Simulation summary

compound, symmetry, case, method, remark, result, measured
BST 50/50, P4/mmm, -, CHGNet 0.3.0 (machine-learned potential), -, atomic volume 12.7 Å3/atom, -
high-temperature clinoenstatite (MgSiO3), C2/c, at 2.5 GPa, r²SCAN, -, atomic volume 10.5 Å3/atom, MgSiO3 (Pbca) at ambient pressure: volume = 10.41 Å³/atom (diffraction)
w-BN, P63mc, -2% biaxial strain in the (10-10) plane, PET-OMAD-S (machine-learned potential), -, "E(ε) − E(0) 14.95 meV atom⁻¹; average in-plane normal stress (+ tensile, − compressive) -21.25 GPa", -
In2BiSbS4, C2/m, -, PET-OMat-S (machine-learned potential), -, enthalpy of formation -0.31 eV atom⁻¹, -
Pb5STe4, I4/mmm, at 1 GPa, SCAN, -, directionally averaged hole effective mass (harmonic mean) 0.117 m_e, -
NbW, R-3m, -, PBEsol, -, enthalpy of formation 0.43 eV atom⁻¹, -
Ge9Si, I-4m2, +2.4% biaxial strain in the (001) plane, Tersoff (force field), -, "E(ε) − E(0) 11.81 meV atom⁻¹; average in-plane normal stress (+ tensile, − compressive) 3.412 GPa", -
Ga5AlN6, P3m1, +0.5% uniaxial strain along [11-20], MACE-MPA-0 (machine-learned potential), -, atomic volume 11.6 Å3/atom, -
Sn2Ge5Si, R3m, -, PBEsol, -, atomic volume 25.3 Å3/atom, -
Lu2CoZn4Pb4, Pmm2, -, SevenNet-l3i5 (machine-learned potential), -, atomic volume 22.0 Å3/atom, -
Au3In2Sn, C2/m, -, PET-OMat-S (machine-learned potential), -, K_0 46 GPa, -
CaCl2-type CaBr2, Pnnm, -, LDA (VWN), -, calculated direct band gap 4.313 eV, -
Cd2HgS2Se, P3m1, -, vdW-DF, -, enthalpy of formation -0.62 eV atom⁻¹, -
stannous sulfide, Imm2, "+2.4% biaxial strain in the (010) plane, other dimensions held", optB88-vdW, doubtful, "maximum zone-centre vibrational frequency of the computational cell 106.3 cm⁻¹; E(ε) − E(0) 9.883 meV atom⁻¹; average in-plane normal stress (+ tensile, − compressive) 2.275 GPa", -
LuInN2, P3m1, -, PET-OMAD-S (machine-learned potential), without LO-TO splitting, highest optical phonon frequency at Γ 529 cm⁻¹, -
Hf2PtS5Se, -, "sheet, +2% uniaxial strain in its plane, at right angles to a shortest lattice vector", MACE-MPA-0 (machine-learned potential), -, E(ε) − E(0) 2.224 meV atom⁻¹; uniaxial stress as force per unit width (positive for tension) 0.965 N/m, -